PBEsol gives YTiCdSi2 (P3m1, trigonal) a volume per atom of 20.6 A^3/atom.
PBEsol predicts that ZrSiC2 (P3m1) has a unit-cell edge length a of 3.290 Å and a unit cell dimension c of 16.80 Å.
r2SCAN+SOC gives ThGeTe (I4/mmm, tetragonal) (remark: doubtful) a DOS within ~0.4 eV of EF of 0.205 states/eV per atom.
PBE+D3(BJ) predicts that an ultrathin sheet of TiSeTe (P3m1, trigonal) (3-layer) has a cleavage energy Ecl of 0.60 J/m2.
LDA predicts that a (110)-oriented surface of LiAg2Ge (Fm-3m, cubic) (11.4 Å thick film) has a work function Φ of 4.51 eV.
vdW-DF-cx predicts that NbNO (C2/m, monoclinic) has a volume per atom of 13.6 A^3/atom. Experimentally, NbNO (P21/c) has a volume of 10.65 Å³/atom (diffraction).
PBEsol predicts that a neutral vacancy on the oxygen sublattice (next to 1 Al and 3 Zn) in ScZnAlO4 (R3m, rhombohedral) (28-atom supercell, -3% in-plane biaxial strain, (0001)-oriented in the ordered crystal's frame, pure-element reservoirs) has a defect formation energy of 3.90 eV.
SevenNet-l3i5 (machine-learned potential) predicts that a (110)-oriented surface of InAl2N3 (Cmc2_1, orthorhombic) (4.9 Å thick film) has a surface energy per unit area of 1.71 J/m2.
PBE gives a gallium-on-aluminum substitution in TaOs2Al (Fm-3m, cubic) (on 1 of 8 sublattice sites) a DOS within ~0.4 eV of EF of 0.067 states/eV per atom.
PBE predicts that a neutral As vacancy in Tl3AsSe2S (Cm) (28-atom cell, from the pure elements) has a defect formation energy of 1.75 eV.
HSE03 predicts that a bismuth-on-lead substitution in cotunnite PbF2 (on 1 of 8 sublattice sites) (remark: doubtful) has a total magnetic moment per cell of 0.041 μ_B and a maximum site-projected spin moment of 0.011 μ_B.
PBEsol gives Sc2TiSiO7 (Cm) (remark: doubtful) an average electron effective mass of 3.32 m0.
r2SCAN gives a neutral vacancy on the germanium sublattice in Ge2Si3O10 (C2, monoclinic) (periodic cell with 30 atoms) a theoretical largest spacing between adjacent energy levels near the Fermi level of 3.716 eV and a theoretical HOMO-LUMO energy gap ΔEHL of 3.716 eV.
PBE gives a neutral vacancy on the gallium sublattice (site 1 of 3) in In2Ga3AlN6 (P3m1, trigonal) (36-atom supercell, elemental reference states) a defect formation energy of 6.98 eV.
PBEsol gives K2NaSb (P63mc) a volume per atom of 37.7 A^3/atom.
HSE06@PBE gives the (11-20) surface of MgSiN2 (R3m) (7.7 Å film) a theoretical smallest direct gap of 2.790 eV. Experiment gives MgSiN2 (Pna21) a smallest direct gap of 6.35 eV (film, optical transmittance).
r2SCAN predicts that Be3ZnS2Te2 (R3m, rhombohedral) has a C13 of 32.43 GPa, a C33 of 149.9 GPa, a C44 of 39.19 GPa, a Voigt-Reuss-Hill Poisson ratio ν_VRH of 0.241, a vL (polycrystal) of 5.451 km s⁻¹ and a transverse acoustic velocity vT in polycrystalline form of 3.185 km s⁻¹.
PBE gives a (11-20)-oriented surface of Al2NP (P3m1, trigonal) (3.5 Å thick film) a VBM depth below vacuum of 5.70 eV.
PET-OMat-S (machine-learned potential) predicts that the (0001) surface of hexagonal WSi2 (P6422) (6.6 Å film) has a surface energy per unit area of 1.75 J/m2.
LDA gives an ultrathin sheet of MnPtSe3S (remark: doubtful: it includes the strain energy of another functional's geometry) a mixing energy relative to isostructural MnPtS4 and MnPtSe4 sheets of -0.903 meV/atom.
PBEsol predicts that Cd2ZnTe3 (Cmc2_1, orthorhombic) has an enthalpy of formation of -0.37 eV/atom.
PBE predicts that GaAlO3 (R32, rhombohedral) has a static dielectric constant κ of 13.6.
PBEsol gives a (010)-oriented surface of GaAl2N3 (Imm2, orthorhombic) (14.1 Å thick film) a VBM depth below vacuum of 5.65 eV.
PBE gives In3NAsSb (P3m1, trigonal) a unit-cell edge length a of 4.172 Å, a unit cell dimension c of 10.65 Å, a density of 5.740 g cm⁻³, an average nearest-neighbor distance ⟨dNN⟩ of 2.474 Å and a shortest interatomic distance of 2.184 Å.